Formula	Space group	Case	experiment	Functional	Remark	Result
Cu3Au-type PtNi3	-	(111) slab, 6.3 Å film	-	DFT-r2SCAN	-	spin polarisation near the Fermi level -80.48 %; largest single-site spin moment (m_max) 1.054 μ_B
modderite (cobalt monoarsenide)	-	substitutional tin impurity at the arsenic site, 1 in 16	-	DFT-PBE	doubtful: the average over energy may be far from the value at the Fermi level itself, and can even change the other way	spin polarisation near the Fermi level 7.88 %
CoCu	P-6m2, hexagonal	(11-20) slab, 7.4 Å film	-	DFT-PBEsol	doubtful	spin polarisation near the Fermi level -74.25 %
L10 NiPt	-	-	Ni0.5Pt0.5 (alloy, Fm-3m): ordered moment 0.28 μB (for Ni, magnetic diffuse neutron scattering)	r2SCAN+rVV10	-	spin polarisation near the Fermi level -58.89 %; largest single-site spin moment (m_max) 0.963 μ_B
NiFe	-	(110)-cut slab, about 10 Å thick, with Mn for the outermost Fe	-	WC	doubtful	spin polarisation near the Fermi level -53.32 %
CeRu2Si2	I4/mmm, tetragonal	-	-	DFT-PBEsol	-	spin polarisation near the Fermi level 19.26 %; largest single-site spin moment (m_max) 0.245 μ_B
Cr2SbBr2I	Pmm2, orthorhombic	two-dimensional (2D) nanosheet, 2 layers	-	rev-vdW-DF2	-	spin polarisation near the Fermi level 84.57 %; largest single-site spin moment (m_max) 3.396 μ_B
TiCo	Pm-3m	(110) surface, 16.6 Å film	-	DFT-PBEsol	-	spin polarisation near the Fermi level 9.45 %
FeCo3	P-6m2	(11-20) surface, 3.7 Å film	-	revPBE	doubtful	spin polarisation near the Fermi level -75.26 %
ZrCo2	Fd-3m	neutral Co-on-Zr antisite, 24-atom cell	-	DFT-PBEsol	-	spin polarisation near the Fermi level -29.21 %; largest single-site spin moment (m_max) 1.160 μ_B
CoAgAl2	P4/mmm, tetragonal	(110) slab, 8.1 Å film	-	DFT-PBEsol	doubtful	spin polarisation near the Fermi level -6.20 %
chromium sesquiselenide (Cr2Se3)	R-3, rhombohedral	neutral interstitial oxygen atom, 30-atom cell	-	DFT (LDA)	-	spin polarisation near the Fermi level 12.53 %; total magnetization of the cell 0.123 μ_B; largest single-site spin moment (m_max) 2.965 μ_B